Formula  Symmetry  System  Theory  Remark  Result  experimental value
BiPd  No. 194  (112̄0)-oriented surface  r2SCAN+rVV10  -  work function 4.44 eV  -
InMg₂CuS₄  No. 121  (101)-oriented surface  r2SCAN  -  surface formation energy 0.67 J/m^2  -
Ga₂Cs₄Se₅  No. 2  -  r2SCAN+rVV10  -  Wulff shape elongation 1.341; ECS flatness 1.45; relative area of the most exposed facet family in the Wulff construction 33 %; average surface energy γ_avg of the Wulff particle 0.26 J/m^2; 5 nm particle formation energy -1.182 eV atom⁻¹; ECS sphericity 0.86  -
Al₁₆Pd₇Zr₆  No. 225  -  r2SCAN  -  cell volume per atom 16.3 A^3/atom  -
Cu2InBSe4  I-4  (101) surface  r2SCAN+rVV10  -  semilocal electron affinity χ = E_vac − E_C 4.25 eV; semi-local DFT ionization potential (IP) 5.24 eV  -
α-strontium phosphate  No. 166  (0001)-oriented surface  band alignment in G0W0 (on r2SCAN's bands)  -  G0W0 ionization potential of the most stable surface 6.45 eV; G0W0 electron affinity -2.43 eV  -
Cu₅Y₁₈NaSi₆S₄₂  No. 146  (101̄1)-oriented surface  r2SCAN  perhaps lowered by a distortion  surface formation energy 0.73 J/m^2  -
Ag2PbGeS4  Ama2  -  r2SCAN  -  D_calc 5.68 g/cc; formation energy with respect to competing phases -1 meV per atom; cohesive energy E_c 3.44 eV atom⁻¹  -
scheelite-type strontium chromate  -  (114)-oriented surface, no spin  r2SCAN  perhaps lowered by a distortion  surface formation energy 0.54 J/m^2  -
Al₃SiCN₃  No. 6  -  HSE06  -  E_form -1.16 eV atom⁻¹  -
ZnHgMg₂S₄  No. 121  -  QSGW  -  calculated band gap E_g 3.90 eV  -
InTlLa₂  No. 123  (102)-oriented surface  r2SCAN  perhaps lowered by a distortion  surface formation energy 0.77 J/m^2  -
titanium monosulfide  No. 187  -  r2SCAN  -  cell volume per atom 14.9 A^3/atom  TiS (R-3m): volume = 14.86 Å³/atom (diffraction)
In₈Zn₇HgP₈S₈  No. 1  -  HSE06  -  E_form -0.56 eV atom⁻¹  -
ScSbS3  P21/m  neutral S vacancy  HSE06+D3  -  ΔM_tot per vacancy 0.00 μB  -
HfGa₂₄Si₅O₄₈  No. 10  -  r2SCANh  -  cell volume per atom 10.6 A^3/atom  -
BiPtSb  No. 198  -  r2SCAN+rVV10  -  cell volume per atom 24.1 A^3/atom  -
V₂NaO₄  No. 59  -  r2SCAN+U  -  E_form -2.40 eV atom⁻¹  -
orthorhombic barium germanate  -  -  DD-RSH-CAM with spin-orbit coupling  -  calculated DD-RSH-CAM minimum direct gap minus fundamental gap 0.05 eV  -
zirconium tetrachloride  No. 29  -  HSE06  -  calculated band gap E_g 4.85 eV  -
BaMo(PO4)2  C2/m  -  r2SCAN+U  -  max. atomic moment 1.10 μB; volume magnetization μ_0M 0.00 T; min(E_non-FM) − E_FM -7 meV per magnetic atom  ordered moment = 1.42 μB (monoclinic yavapaiite-type, for Mo, 1.5 K, neutron powder diffraction)
Dy2O2S  P-3m1  -  r2SCAN+rVV10  -  cell volume per atom 16.2 A^3/atom  -
Ba2Sn3O8  C2/m  -  r2SCAN  -  D_calc 5.98 g/cc; formation energy with respect to competing phases 46 meV per atom; cohesive energy E_c 5.09 eV atom⁻¹  -
WCr₇Mg₁₆N₂₄  No. 6  -  r2SCAN  -  cell volume per atom 11.8 A^3/atom  -